Task: estimate the HSE06 result for Hf5Bi4 [I4/m] (+0.8% biaxial strain in the (001) plane).
Answer: volume 26.4 Å³/atom

Q: What does HSE06 give for Cd2MgCaBa2N2As2 [Cm, #8]?
A: The volume is 22.1 Å³/atom.

Task: estimate the HSE06 result for Cu4CoNb [F-43m, #216] (remark: doubtful: a missing or small moment may come from starting with too little spin, or none).
Answer: volume 12.4 Å³/atom

Task: estimate the PBEsol result for Ru2Y2O7 [Fd-3m, #227] (under biaxial strain of -3% in the (001) plane) (remark: doubtful).
Answer: volume 11.2 Å³/atom

Task: estimate the PET-OMAD-S (machine-learned potential) result for MoNb3As6 [Cm, #8] (under 12 GPa).
Answer: volume 16.5 Å³/atom

Task: estimate the TM result for CuAu7 [Fmmm, #69].
Answer: volume 16.5 Å³/atom

Task: estimate the PBEsol result for Ni8Co4Fe [C2/m, #12] (under 4 GPa).
Answer: volume 10.3 Å³/atom

Q: What does r²SCAN+D3(BJ) give for As10Te3 [R-3m, #166] (under 3 GPa)?
A: The volume is 22.3 Å³/atom.

Q: What does PET-OMat-S (machine-learned potential) give for gamma-Nb4N3 [I4/mmm, #139]?
A: The volume is 12.2 Å³/atom.

Q: What does N12 give for LiCa2CuO4 [P4/mmm]?
A: The volume is 11.2 Å³/atom.

Task: estimate the GAM result for Cu4CoSr [P-6m2, #187].
Answer: volume 16.9 Å³/atom

Task: estimate the MS-PBEl result for Al9Cu4Ni2 [P-3m1, #164] (under 15 GPa).
Answer: volume 12.9 Å³/atom

Task: estimate the HSE06 result for AlCdMg6 [P4/mmm, #123].
Answer: volume 21.4 Å³/atom

Task: estimate the HSE06 result for MoTa3N2 [P3m1, #156] (under biaxial strain of -1.5% in the (0001) plane).
Answer: volume 12.8 Å³/atom

Q: What does PBEsol give for Sb2Al3PAs4 [Imm2, #44]?
A: The volume is 26.0 Å³/atom.

Q: What does LDA give for Zn2Pb2SeTe3 [P-4m2, #115]?
A: The volume is 32.1 Å³/atom.

Task: estimate the PBEsol result for Bi2SeO6 [Cmce].
Answer: volume 12.4 Å³/atom

Task: estimate the r²SCAN result for Cd3Mg3Se5Te [P3m1, #156].
Answer: volume 28.5 Å³/atom

Q: What does AM05 give for Zr2Ir2GaAl [P-6m2] (remark: doubtful: it relaxed to a cell whose proportions differ from the given one's by over 8%)?
A: The volume is 16.4 Å³/atom.

Q: What does rVV10 give for Ta2LiNaS4 [P-3m1, #164]?
A: The volume is 17.0 Å³/atom.

Task: estimate the r²SCAN+D3(BJ) result for PtTiTe4 [P-3m1, #164].
Answer: volume 26.5 Å³/atom

Q: What does r²SCAN give for NiFe2B [I-4, #82] (+4.5% strain applied along the [100] axis) (remark: doubtful: the cells may differ in a second way, such as a distortion that only some of them made, so their differences needn't come from the stated change)?
A: The volume is 9.7 Å³/atom.

Q: What does r²SCAN give for Al5P2BiSb2 [R3m, #160]?
A: The volume is 26.1 Å³/atom.

Task: estimate the r²SCAN result for WSc6O12 [R-3, #148].
Answer: volume 11.4 Å³/atom
In experiments on it, the volume is 11.64 Å³/atom (diffraction).

Q: What does vdW-DF2 give for SnAgSb [P3m1, #156] (under biaxial strain of +0.5% in the (0001) plane)?
A: The volume is 30.3 Å³/atom.

Task: estimate the PBEsol result for GaCo4Y4 [C2/m, #12].
Answer: volume 18.3 Å³/atom

Q: What does LDA give for Al4CO4 [Cmc21]?
A: The volume is 12.3 Å³/atom.
When it is measured, the volume is 12.46 Å³/atom (diffraction).

Q: What does SevenNet-l3i5 (machine-learned potential) give for Mn2CoGe [F-43m] (at 8 GPa)?
A: The volume is 11.3 Å³/atom.

Task: estimate the MACE-MPA-0 (machine-learned potential) result for Cu5NiRu4 [P3m1, #156].
Answer: volume 12.8 Å³/atom

Task: estimate the r²SCAN result for SnZnSeTe [Cc] (remark: doubtful: it relaxed to a cell whose proportions differ from the given one's by over 8%).
Answer: volume 29.4 Å³/atom

Q: What does LDA give for GaInPAs [Cm, #8] (+3% strain applied along the [001] axis)?
A: The volume is 23.9 Å³/atom.

Q: What does HSE06 give for GaZnNiRh [F-43m, #216] (under biaxial strain of +2.4% in the (110) plane)?
A: The volume is 13.0 Å³/atom.